DFT results

| crystal | space group | functional | volume [Å³ per atom] | measured |
|---|---|---|---|---|
| Ta2W4C5N | Cm | rev-vdW-DF2 | 10.7 | - |
| MoTe2 | P21/m | PBE+D3(BJ) | 24.0 | MoTe2 (P63/mmc): volume = 24.96 Å³/atom (diffraction) |
| ZrPtSi₂ | Pmn2₁, #31 | DFT-PBEsol | 15.5 | - |
| InAlO₃ | C2/m, #12 | MACE-MPA-0+D3(BJ) (machine-learned potential) | 12.0 | - |